DFT results

According to r2SCAN, vacancy-ordered double perovskite rubidium hexachlorotellurate has a cell volume per atom of 30.2 Å³/atom. In the lab, it shows a volume of 29.77 Å³/atom (diffraction).

At the PBEsol level, cubic TiCo<sub>3</sub> (No. 221) (on the lattice of ZrCo3) shows an elastic-constant Debye temperature T<sub>D</sub> of 430.9 K.

At the HSE06 level, trigonal Mg<sub>3</sub>Cu<sub>2</sub>Cd<sub>2</sub>P<sub>4</sub> (No. 164) (remark: doubtful: it includes the strain energy of another functional's geometry) shows a heat of formation of -0.35 eV/atom.

At the HSE06 level, Sr2V2O7 (C2/m) shows a calculated band gap of 4.98 eV. Measurements on Sr2V2O7 (P-1) find a band gap of 2.97 eV (powder, UV-visible absorption edge).

According to HSE06+D3, trigonal Hf<sub>2</sub>SnSSe<sub>5</sub> (No. 156) (-2% biaxial strain in the (0001) plane) has a cell volume per atom of 24.7 Å³/atom.

According to TM, orthorhombic CsHg<sub>2</sub>InTe<sub>4</sub> (No. 23) has a directionally averaged hole effective mass (harmonic mean) of 0.765 mₑ.

At the r2SCAN+rVV10 level, orthorhombic CsMg<sub>3</sub>ZnPAs<sub>2</sub> (No. 25) (-1.5% biaxial strain in the (010) plane) shows a directionally averaged hole effective mass (harmonic mean) of 0.434 mₑ and a median photon energy of the optical transitions of 4.424 eV.

At the r2SCAN level, orthorhombic TaCoIrAl<sub>5</sub> (No. 25) shows a density ρ of 8.260 g/cm3, a mean nearest-neighbour (NN) spacing of 2.595 Å, a lattice parameter a of 3.625 Å, a lattice parameter b of 3.828 Å, a cell length c of 8.213 Å and a mean distance d<sub>avg</sub> of the 12 nearest atoms from the Ir site of 2.719 Å.

At the LDA level, D019 V<sub>3</sub>Sn (No. 194) shows a cell volume per atom of 14.6 Å³/atom. Experiment gives it a volume of 15.99 Å³/atom (diffraction).

According to optB86b-vdW, wurtzite indium phosphide has a conduction-band effective mass of 0.05 mₑ. Measurements on InP (P63mc) find an electron mass of 0.078 m_e (nanostructure, along c, magneto-photoluminescence up to 29 T).

According to DD-PBE0, tetragonal SrCaSn<sub>2</sub>O<sub>6</sub> (No. 123) has a calculated band gap of 3.86 eV.

According to r2SCAN, hexagonal Fe<sub>6</sub>In<sub>2</sub>SnSb (No. 187) (on the lattice of Pd6In2SnSb) has a calculated band gap of 0.00 eV.

According to r2SCAN+D3(BJ), orthorhombic CuBrI (No. 36) (at 4 GPa) has an average DOS within approximately ±0.2 eV of the Fermi level of 1.403 states/eV per atom.

According to r2SCAN, rhombohedral TiMo<sub>3</sub> (No. 166) (-1.5% biaxial strain in the (11-20) plane) has a cell length c of 2.749 Å, a density ρ of 9.028 g/cm3, a mean nearest-neighbour (NN) spacing of 2.670 Å, a shortest Mo–X distance (X in the first shell) of 2.670 Å, a largest Mo–ligand distance in the first coordination shell of 2.749 Å and an out-of-plane strain normal to (11-20) of 1.554 %.

According to r2SCAN, trigonal CdMg<sub>5</sub>S<sub>6</sub> (No. 156) has a Hill-averaged shear modulus G<sub>H</sub> of 20.48 GPa, a Young's modulus (Voigt–Reuss–Hill average) of 55.23 GPa, an elastic tensor component C<sub>11</sub> of 95.07 GPa, an elastic tensor component C<sub>12</sub> of 46.67 GPa and an elastic tensor component C<sub>13</sub> of 40.24 GPa.

At the PBEsol+DMFT level, Ni3O (P6322) shows a largest paramagnetic-state d-shell local moment at long times of 0.404 Bohr magnetons, a max. instantaneous d moment of 1.081 Bohr magnetons and a m*/m<sub>band</sub> of 2.448.

At the HSE06 level, hexagonal Ti<sub>2</sub>Sn (No. 194) shows an elastic tensor component C<sub>44</sub> of 61.75 GPa, a Poisson's ratio (Voigt–Reuss–Hill average) of 0.262, a v<sub>L</sub> (polycrystal) of 5.839 km s⁻¹, a transverse wave speed c<sub>T</sub> in a polycrystalline solid of 3.315 km s⁻¹ and an elastic-constant Debye temperature T<sub>D</sub> of 419.3 K.

According to PBEsol, orthorhombic In<sub>2</sub>Al<sub>3</sub>As<sub>3</sub>P<sub>2</sub> (No. 44) has a directionally averaged hole effective mass (harmonic mean) of 0.203 mₑ.

According to PET-OMat-S (machine-learned potential), hexagonal Sc<sub>3</sub>BiN<sub>2</sub> (No. 194) has a Hill-averaged shear modulus G<sub>H</sub> of 69.92 GPa, a Young's modulus (Voigt–Reuss–Hill average) of 174.9 GPa, an elastic tensor component C<sub>11</sub> of 242.6 GPa, an elastic tensor component C<sub>12</sub> of 91.58 GPa, an elastic tensor component C<sub>13</sub> of 48.80 GPa and an elastic tensor component C<sub>33</sub> of 202.6 GPa.

According to PBEsol, monoclinic Hf<sub>2</sub>S<sub>2</sub>SeTe (No. 11) has a cell volume per atom of 25.6 Å³/atom.

At the BLYP+D3(BJ) level, triclinic KB<sub>3</sub>S<sub>5</sub> (No. 1) (remark: doubtful) shows a directionally averaged hole effective mass (harmonic mean) of 4.544 mₑ.

At the EAM (force field) level, rhombohedral Co<sub>5</sub>PdNi<sub>2</sub> (No. 160) (remark: without LO-TO splitting) shows an ω<sub>max</sub>(Γ) of 310 1/cm.

According to mBEEF, tetragonal tantalum dioxide (No. 88) has a conduction-band effective mass of 1.42 mₑ.

At the PBEsol level, tetragonal MnAgIn<sub>2</sub>Te<sub>4</sub> (No. 121) shows a cell volume per atom of 32.9 Å³/atom.

At the rev-vdW-DF2 level, tetragonal Ga<sub>5</sub>H<sub>9</sub> (No. 107) shows a strong optical absorption onset E<sub>onset</sub> at 10 μm⁻¹ of 2.710 eV, a reflectance (589 nm) of 18.33 %, a n at 589 nm of 2.497, an imaginary refractive index (589 nm) of 0.001, a n at 193 nm of 1.823 and an imaginary refractive index (193 nm) of 1.519.

According to PBEsol, hexagonal TiPt<sub>2</sub>CoGe<sub>2</sub> (No. 187) (at 6 GPa) has a cell volume per atom of 13.8 Å³/atom.

At the HSEsol level, monoclinic MnCrF<sub>5</sub> (No. 15) shows a magnetic moment of 1.14 Bohr magnetons per atom.

According to HSE06+D3(BJ), triclinic C<sub>22</sub>H<sub>19</sub>NOSe (No. 1) (at 3 GPa) has a cell volume per atom of 8.6 Å³/atom. Measurements on C22H19NOSe (P1) at ambient pressure find a volume of 10.32 Å³/atom (100 K, diffraction).

At the WC level, trigonal Ti<sub>3</sub>W<sub>3</sub>Al<sub>2</sub>C<sub>4</sub> (No. 156) (+1.6% uniaxial strain along [0001], other dimensions held) shows an average DOS within approximately ±0.4 eV of the Fermi level of 0.400 states/eV per atom.

According to rVV10, Heusler TiCo2Al (Fm-3m) has a magnetic moment of 0.25 Bohr magnetons per atom. Experiment gives it a saturation moment per atom of 0.185 μB.

According to r2SCAN, Fe5Ga (C2/m) (spins ferromagnetic) has a lattice parameter a of 8.601 Å, a lattice parameter b of 4.078 Å, a cell length c of 5.017 Å, a density ρ of 8.074 g/cm3, a mean nearest-neighbour (NN) spacing of 2.460 Å and an interaxial angle β in the conventional cell of 125.4 deg.

According to HSE12s, monoclinic Co<sub>2</sub>PdPtMn<sub>8</sub> (No. 12) (on the lattice of Co2PdPtNi8) has a magnetic moment of 2.93 Bohr magnetons per atom.